Simulation summary

formula  symmetry  measured  functional  cell volume per atom [Å^3/atom]
Cr$_{4}$BC  I422, tetragonal  -  MACE-MPA-0 (machine-learned potential)  9
samarium oxide chloride  R-3m, rhombohedral  SmOCl (P4/nmm): volume = 17.76 Å³/atom (diffraction)  SevenNet-l3i5 (machine-learned potential)  22
Ge2H6Zn  P21/c  -  PET-OMAD-S+D3(BJ) (machine-learned potential)  12
MnFe4Ni15  P4/mmm  -  PBEsol  11